Q: What does r2SCAN meta-GGA give for orthorhombic ordered Ba₀.₅Sr₀.₅ZrO₃ in Imm2, No. 44 (remark: without LO-TO splitting)?
A: The highest-frequency Γ mode without LO–TO splitting is 793 cm⁻¹.

Task: estimate the r2SCAN meta-GGA result for tetragonal ordered Pd₃AuMg₁.₅Cd₀.₅ in I4mm, No. 107 (with the lattice vectors of Pd₆Au₂Zn₃Cd) (remark: without LO-TO splitting).
Answer: highest-frequency Γ mode without LO–TO splitting 349 cm⁻¹

Task: estimate the r2SCAN meta-GGA result for orthorhombic Ga₂AlP₂As in Imm2, No. 44 ((010) in-plane biaxial strain of +3%) (remark: without LO-TO splitting).
Answer: highest-frequency Γ mode without LO–TO splitting 418 cm⁻¹

Q: What does GGA-PBEsol give for cubic Hf₃Sn in Pm-3m, No. 221 (with the lattice vectors of Ti₃Sn) (remark: without LO-TO splitting)?
A: The highest-frequency Γ mode without LO–TO splitting is 223 cm⁻¹.

Task: estimate the rev-vdW-DF2 result for monoclinic AlBN₂ in Cm, No. 8 ((001) in-plane biaxial strain of -1.5%) (remark: without LO-TO splitting).
Answer: highest-frequency Γ mode without LO–TO splitting 1132 cm⁻¹

Task: estimate the GGA-PBEsol result for orthorhombic Hg₇Cu in Fmmm, No. 69 (with the lattice vectors of Ag₇Cu) (remark: without LO-TO splitting).
Answer: highest-frequency Γ mode without LO–TO splitting 186 cm⁻¹

Task: estimate the BEEF-vdW result for HfAu4 in I4/m (remark: without LO-TO splitting).
Answer: highest-frequency Γ mode without LO–TO splitting 130 cm⁻¹

Q: What does MACE-MPA-0+D3(BJ) (machine-learned potential) give for triclinic As₄O₇ in P-1, No. 2 (remark: without LO-TO splitting)?
A: The highest-frequency Γ mode without LO–TO splitting is 758 cm⁻¹.

Q: What does r2SCAN+D3(BJ) give for monoclinic ordered Ta₀.₅Nb₀.₅OBr₂I in Cm, No. 8 (-0.8% strain applied along the [001] axis) (remark: without LO-TO splitting)?
A: The highest-frequency Γ mode without LO–TO splitting is 413 cm⁻¹.

Q: What does HSE06 hybrid DFT give for cubic NbRh₃ in Pm-3m, No. 221 (remark: without LO-TO splitting)?
A: The highest-frequency Γ mode without LO–TO splitting is 234 cm⁻¹.

Task: estimate the GGA-PBEsol result for rhombohedral ordered LiHgP₀.₅Sb₀.₅ in R3m, No. 160 (-0.5% strain applied along the [1-100] axis) (remark: without LO-TO splitting).
Answer: highest-frequency Γ mode without LO–TO splitting 301 cm⁻¹

Q: What does optB86b-vdW give for zinc-blende CdSe in F-43m (+3% uniaxial strain along [110]) (remark: without LO-TO splitting)?
A: The highest-frequency Γ mode without LO–TO splitting is 163 cm⁻¹.
Measurements on unstrained CdSe (zincblende, F-43m) find a zone-centre TO phonon of 169 cm⁻¹ (300 K).

Q: What does r2SCAN meta-GGA give for Ag2CuTaTe4 in P-42m (remark: without LO-TO splitting)?
A: The highest-frequency Γ mode without LO–TO splitting is 209 cm⁻¹.

Task: estimate the MACE-MPA-0 (machine-learned potential) result for tetragonal RuPt in P4/mmm, No. 123 (strained +3.6% in shear between [100] and [001]) (remark: without LO-TO splitting).
Answer: highest-frequency Γ mode without LO–TO splitting 176 cm⁻¹

Q: What does GGA-PBEsol give for Sr2CuAl in R3m (remark: without LO-TO splitting)?
A: The highest-frequency Γ mode without LO–TO splitting is 255 cm⁻¹.

Task: estimate the HSE06 hybrid DFT result for tetragonal AuCu₂Zn in P4/mmm, No. 123 (remark: without LO-TO splitting).
Answer: highest-frequency Γ mode without LO–TO splitting 194 cm⁻¹

Q: What does rVV10 give for triclinic ZnPSe₂S in P-1, No. 2 (remark: without LO-TO splitting)?
A: The highest-frequency Γ mode without LO–TO splitting is 514 cm⁻¹.

Task: estimate the HSE06 hybrid DFT result for trigonal MoHf₂C₃ in P3m1, No. 156 (remark: without LO-TO splitting).
Answer: highest-frequency Γ mode without LO–TO splitting 716 cm⁻¹

Q: What does optB88-vdW give for monoclinic BAl₃P₃As in Pm, No. 6 (remark: without LO-TO splitting)?
A: The highest-frequency Γ mode without LO–TO splitting is 594 cm⁻¹.

Task: estimate the r2SCAN meta-GGA result for hexagonal La₂O₃ in P-3m1, No. 164 (+1% strain applied along the [1-100] axis) (remark: without LO-TO splitting).
Answer: highest-frequency Γ mode without LO–TO splitting 441 cm⁻¹
In experiments on unstrained La2O3 (P-3m1), the highest zone-centre phonon is 408 cm⁻¹ (single crystal, Raman spectroscopy).

Q: What does GGA-PBEsol give for chalcostibite CuSbS2 in Pnma (+0.5% uniaxial strain along [001]) (remark: without LO-TO splitting)?
A: The highest-frequency Γ mode without LO–TO splitting is 342 cm⁻¹.
When CuSbS2 (orthorhombic chalcostibite, Pnma) is measured, the highest zone-centre phonon is 332 cm⁻¹ (film, Raman spectroscopy).

Task: estimate the GGA-PBEsol result for MgHg2S3 in Cc (remark: without LO-TO splitting).
Answer: highest-frequency Γ mode without LO–TO splitting 344 cm⁻¹

Task: estimate the r2SCAN+D3(BJ) result for GaSnSe3 in P-31m (remark: without LO-TO splitting).
Answer: highest-frequency Γ mode without LO–TO splitting 241 cm⁻¹

Task: estimate the PET-OMat-S (machine-learned potential) result for MgHg2SeTe2 in P3m1 (remark: without LO-TO splitting).
Answer: highest-frequency Γ mode without LO–TO splitting 245 cm⁻¹